Compound; Symmetry; Case; lab value; Theory; Calculated Eg [eV]
alpha-PbO2-type tin dioxide; Pbcn; -; SnO2 (Pbcn): band gap 3.74 eV (film, optical transmission); HSE06@PBE; 2.61
RhCo; R-3m; +3.6% biaxial strain in the (11-20) plane, other dimensions held; -; PW91; 0.00
L12 Pt3In; Pm-3m; (111) plane strained biaxially by +0.8%; unstrained Pt3In (Cu3Au type, Pm-3m): band gap 0 eV (a metal, no gap); PBEsol; 0.00
tin monosulfide; Cmce; -; SnS (orthorhombic, Pnma): band gap 1.07 eV (ceramic); rev-vdW-DF2; 0.65
AsP; -; sheet; -; HSE06@PBE; 1.17
LiAgTaNbO6; C2; -; -; optB88-vdW; 2.25
MgP2SnS6; -; ultrathin sheet, isotropic in-plane strain of +1.6%; -; HSE06@PBE; 2.67
W2Mo; P-3m1; (0001) plane strained biaxially by +1.5%; -; revPBE; 0.00
HgSiN2; P3m1; at 2.5 GPa; -; r2SCAN; 0.00
fluorite-type strontium fluoride; -; (110) plane strained biaxially by -0.8%; -; HSE06@PBE; 9.13
Ga2AlSb3; Imm2; -; -; PBE; 0.21
ordered Ba0.5Sr0.5MnO3; P-6m2; AFM, alternating (0001) planes; -; r2SCAN; 2.77
NaCsClI; P4/mmm; -; -; PBE; 3.43
CSi4; C2; -; Si0.8C0.2 (alloy, amorphous): band gap 2.0 eV (film, plasma-deposited from SiH4 and C2H4); r2SCAN; 0.69
SrTiN2; P4/nmm; -; band gap 1.63 eV (polycrystal, optical absorption edge); PBE+D2; 0.84
MgSiSb2; Pna21; -; -; GLLB-SC; 1.42